First-principles data

| crystal | space group | system | observed | method | calculated band gap [eV] |
|---|---|---|---|---|---|
| scandium aluminum indium nitride Sc$_{3}$Al$_{2}$InN$_{6}$ | C2/m | - | - | mBJ | 2.24 |
| yttrium hafnate (Y$_{2}$Hf$_{2}$O$_{7}$) | C2/m | - | - | HSE03 | 5.70 |
| germanium monoselenide (GeSe) | R3m | - | GeSe (orthorhombic, Pnma): band gap = 1.16 eV | HSE06 | 0.91 |
| Mn-Pd-Ni compound Mn$_{2}$PdNi | - | (110) thin film, thickness t ≈ 8 Å (ordered-cell indices), V substitution at the outermost Mn sites | - | PBEsol | 0.00 |
| monoclinic GaAlO3 | C2/m | (100) surface, 17.7 Å film | GaAlO3 (alloy, R-3c): band gap = 6.45 eV (film, XPS energy-loss onset) | PBEsol | 3.23 |
| hafnium zirconium sulfide HfZrS$_{4}$ | Pc | - | - | HSE03 | 1.58 |
| NaTl-type LiZn(111) surface | - | 14.2 Å thick | - | PBE+D3(BJ) | 0.00 |
| LiCaN | Pnma | (010) surface, 5.4 Å film | - | HSE06@PBE | 1.49 |